Simulation summary

GGA-PBEsol run on MnS₂Zn in Cm, +1.5% (001) biaxial strain (remark: doubtful) finished: mean electron effective mass = 1.78 electron masses
LDA run on layered Li₂MnO₃ in C2/m, uniaxial strain ε = -0.8% along [010] finished: computed band gap = 1.48 eV [experimental value: unstrained Li2MnO3 (C2/m): optical gap 2.03 eV (roughly, at an unstated temperature, from the optical absorption edge)]
PET-OMat-S (machine-learned potential) run on Ge₂Si₄W₃ in Cm finished: bulk modulus = 198 GPa
GGA-PBE run on Fe₄Pt in I4/mmm finished: volume = 12.7 Å³ per atom
GGA-PBEsol run on AlGaPAs in Pmm2 (remark: without LO-TO splitting) finished: highest zone-center phonon frequency = 422 cm⁻¹
MACE-MPA-0+D3(BJ) (machine-learned potential) run on Hf₂O₆RbSc in Amm2 finished: lowest optical phonon at the zone centre (negative if imaginary) = 85.30 cm⁻¹
GGA-PBE run on HgSnZn₂ in F4̄3m, at 2 gigapascals finished: mean Fermi velocity = 11.63 10⁵ m/s
rVV10 run on CoNi₂Si₆ in P3̄m1 finished: density of states within about 0.2 eV of the Fermi level = 0.215 states/eV per atom
GGA-PBEsol run on Ba₃O₉Sn₂Zr in P4/mmm finished: bulk modulus = 155 GPa
LDA run on CHfN₂Nb₂ in P3m1 finished: lattice constant a = 3.130 Å, lattice constant c = 7.641 Å, density = 10.36 g/cm³, mean distance to the nearest neighbour = 2.199 Å, shortest distance from C to its first shell of neighbours = 2.199 Å, longest distance from C to its first shell of neighbours = 2.235 Å
PET-OMat-S (machine-learned potential) run on niobium(IV) oxide in P4₂/mnm, fixed VO₂ cell (remark: doubtful: it relaxed to a cell whose proportions differ from the given one's by over 8%; without LO-TO splitting) finished: highest zone-center phonon frequency = 833 cm⁻¹
GGA-PBEsol run on TlBiCl4 in Cmmm finished: hole mass (harmonic mean over directions) = 0.623 m_e
rev-vdW-DF2 run on GeIrNiSi in Pm, -2.25% equibiaxial strain in (001), other strain components zero finished: density of states within about 0.2 eV of the Fermi level = 0.347 states/eV per atom, energy relative to the unstrained cell = 19.82 meV/atom, mean in-plane stress, positive in tension = -10.45 GPa
GGA-PBE run on Li5NbO5 in C2/m finished: volume = 10.0 Å³ per atom
GGA-PBEsol run on CrCuTe₂ in P4̄m2, uniaxial strain ε = +2% along [100] finished: net magnetic moment = 0.75 μB per atom
rigid-ion Morse (force field) run on geikielite (magnesium metatitanate), at 2.5 gigapascals finished: volume = 10.4 Å³ per atom [experimental value: MgTiO3 (R-3) at ambient pressure: volume 10.25 Å³/atom (diffraction)]
GGA-PBEsol run on Sc2GaAlO6 in Cm, -1.5% uniaxial strain along [100], other dimensions held finished: mean electron effective mass = 0.50 electron masses
mBJ run on CdMn3Te4 in R3m, +0.8% biaxial strain in the (0001) plane finished: net magnetic moment = 1.88 μB per atom
rev-vdW-DF2 run on manganese thiophosphate in C2/m, +2% (001) biaxial strain finished: longest distance from P to its first shell of neighbours = 2.202 Å, strain normal to the (001) plane = -0.815 %
GGA-PBE run on NbSe₃Ta in P2₁/m, uniaxial strain ε = -1.5% along [010] finished: volume = 20.3 Å³ per atom
PET-OMat-S (machine-learned potential) run on CaLuB6C6 in R3m (remark: doubtful: it relaxed to a cell whose proportions differ from the given one's by over 8%; without LO-TO splitting) finished: highest zone-center phonon frequency = 1158 cm⁻¹
GGA-PBE run on AlInN₄Sc₂ in Imma, at 9 gigapascals finished: computed band gap = 0.66 eV
rVV10 run on hexagonal GeSb4Te7 in P-3m1, -2.4% biaxial strain in the (0001) plane finished: lowest optical phonon at the zone centre (negative if imaginary) = 16.25 cm⁻¹
PET-OMat-S (machine-learned potential) run on zinc-blende indium(III) arsenide, +6.75% shear deformation between [001] and [110] finished: lowest optical phonon at the zone centre (negative if imaginary) = 191.5 cm⁻¹
PBE+D3(BJ) run on GaIn₃SSe₃ in P3m1, -1.5% (0001) biaxial strain finished: hole mass (harmonic mean over directions) = 0.232 m_e, energy relative to the unstrained cell = 3.442 meV/atom, mean in-plane stress, positive in tension = -1.344 GPa
CHGNet 0.3.0+D3(BJ) (machine-learned potential) run on demicheleite-(Cl) (bismuth sulfide chloride) in Pnma, -4.5% strain along the [010] axis, no transverse cell relaxation (remark: doubtful: it relaxed to a cell whose proportions differ from the given one's by over 8%) finished: energy relative to the unstrained cell = 8.925 meV/atom, uniaxial stress, positive in tension = -2.868 GPa
r²SCAN run on AlGaO₃ in Pnma finished: mean electron effective mass = 0.31 electron masses
r²SCAN run on S₂YZr in R3̄m, at 12 gigapascals finished: density of states within about 0.2 eV of the Fermi level = 0.404 states/eV per atom, mean Fermi velocity = 8.272 10⁵ m/s
Stillinger-Weber (force field) run on SSeZn₂ in P4̄m2, -1% (001) biaxial strain finished: volume = 21.3 Å³ per atom
GGA-PBEsol run on PbSO4, sheet, on the lattice of SnSO4 finished: ionization potential = 7.89 eV
GGA-PBEsol run on rock-salt InN in Fm-3m finished: formation energy = 0.12 eV per atom [experimental value: InN (P63mc): formation enthalpy -4.2 kcal/mol (298 K)]
PET-MAD-S 1.6 (machine-learned potential) run on HfSe₄Ti in P3̄m1 (remark: doubtful: it includes the strain energy of another functional's geometry) finished: formation energy = -1.40 eV per atom